Calculated properties

Within a switching path (energies and Berry phases in r²SCAN+U), LiNbO3-type FeScO3 is found to have an ideal switching field of 36.6 MV/cm. Within PBE, CeRh2Al5 (Immm, No. 71) is found to have a maximum local magnetic moment of 0.66 μB, a magnetization of 0.06 T, a magnitude of the spin polarization at the Fermi level of 41 % and an energy of the lowest non-ferromagnetic order relative to the ferromagnetic state of 1 meV per magnetic atom. Within r²SCAN+U, CsCuNiF6 (Imma, No. 74) is found to have a heat of formation of -2.29 eV per atom. Li2SrCaF6 (P2_1/m, No. 11) was studied in r²SCAN, where its heat of formation equals -3.77 eV per atom. Within PBE, TiTa2Co2Si3 (Cmcm, No. 63) is found to have a heat of formation of -0.69 eV per atom. Within r²SCAN+U+rVV10, CrTiBr6 (P4_2/m, No. 84) (remark: the magnetic order is undecided) is found to have a maximum local magnetic moment of 2.87 μB, a magnetization of 0.10 T and an energy of the lowest non-ferromagnetic order relative to the ferromagnetic state of -64.5 meV per magnetic atom. Within HSE06, Cu2GaAlTe4 (I-42m) is found to have a calculated bandgap of 1.08 eV. As measured, Cu2GaAlTe4 (alloy, I-42d) has a band gap of 1.65 eV (film, optical absorption). NbMnBe (Cmcm, No. 63) was studied in r²SCAN, where its calculated bandgap equals 0.00 eV. Mn2O3 (R-3) (double counting: following, kelvin: 600) was studied in PBEsol+DMFT at 600 K, paramagnetic (remark: probably too wide), where its PM-phase electronic gap within DMFT equals 2.7 eV. Measurements on Mn2O3 (ζ, perovskite, P-1) find a band gap of 0.45 eV (direct). Within PBE, MnHf(BO3)2 (R-3) is found to have a heat of formation of -2.51 eV per atom. SrNi2In3 (P6/mmm, No. 191) was studied in PBE, where its mean atomic volume equals 21.8 Å³ per atom. RbF (Amm2, No. 38) was studied in HSE06, where its calculated bandgap equals 8.08 eV. Measurements on RbF (cubic NaCl, Fm-3m) find a band gap of 10.0 eV.